DFT results

| formula | space group | system | theory | formation energy per atom [eV/atom] | measured |
|---|---|---|---|---|---|
| Gd6N | P-31m | - | r2SCAN | -0.50 | - |
| TiV3MoAs4 | Cm | - | PBEsol | -0.60 | - |
| ZrTiCo2 | Fm-3m | - | r2SCAN | -0.32 | - |
| Heusler Ni2ZrGa | Fm-3m | - | r2SCAN | -0.54 | - |
| Cs4AuH3 | Im-3m | - | r2SCAN+rVV10 | -0.25 | - |
| TiAuAl2 | P4/mmm | - | PBEsol | -0.54 | - |
| Cs3ScICl5 | C2/c | - | r2SCAN+rVV10 | -2.35 | - |
| Ruddlesden-Popper Sr2HfO4 | I4/mmm | - | r2SCAN | -3.43 | - |
| CaMg2Al20 | P4/nmm | - | r2SCAN | -0.02 | - |
| YWTc2 | Fm-3m | - | r2SCAN+rVV10 | 0.08 | - |
| CsSrBr3 | Pnma | - | r2SCAN+rVV10 | -2.28 | - |
| CuBS2 | Pna21 | - | r2SCAN | -0.44 | - |
| K2SrBr3Cl | C2 | - | r2SCAN | -2.24 | - |
| GeO | Pca21 | - | r2SCAN+D4 | -1.25 | GeO (phase not stated): formation enthalpy -261.9 kJ/mol (298.15 K, brown form) |
| AcPd | Cmcm | - | r2SCAN+rVV10 | -0.82 | - |
| Li3Sr4PdP2 | R3m | - | r2SCAN | -0.79 | - |
| YMgSi4N7 | P63 | - | PBEsol | -1.22 | - |
| Sc2O3 | P-3m1 | spin polarisation off | HSE06+D3 | -3.70 | Sc2O3 (cubic, Ia-3): formation enthalpy -1909 kJ/mol |
| double perovskite NaBa2IO6 | - | - | r2SCAN+rVV10 | -2.08 | - |
| LaAg2 | Imma | - | r2SCAN+rVV10 | -0.28 | - |
| ZrAs2O7 | P21 | - | r2SCAN | -2.04 | - |
| CaZnP2O7 | C2 | - | r2SCAN | -2.57 | - |
| VP | Fm-3m | - | r2SCAN+rVV10 | -0.62 | VP (P63/mmc): formation enthalpy -255.2 kJ/mol, or -1.322 eV/atom (298 K, relative to red phosphorus) |
| ZnIn2Ga2O7 | P-6m2 | - | r2SCAN | -1.92 | - |
| GeS2 | P42/nmc | - | r2SCAN+rVV10 | -0.37 | GeS2 (P21/c): formation enthalpy -125 kJ/mol (at 298 K, by fluorine bomb calorimetry) |
| ZnGa8As9 | I-4m2 | - | r2SCAN | -0.41 | - |
| Cs2AgBr3 | Pnma | - | r2SCAN+rVV10 | -1.52 | - |
| La2AsO2 | P-1 | - | r2SCAN | -2.97 | - |
| α-PbO | - | - | HSE06+D3 | -1.05 | formation enthalpy -217.3 kJ/mol (litharge, 298 K) |
| Sc2Ti2O7 | C2/m | - | r2SCAN | -3.56 | - |
| KLa2H2S2 | R-3m | - | r2SCAN | -1.55 | - |
| LuAsTe | Cmcm | - | PBE | -1.00 | - |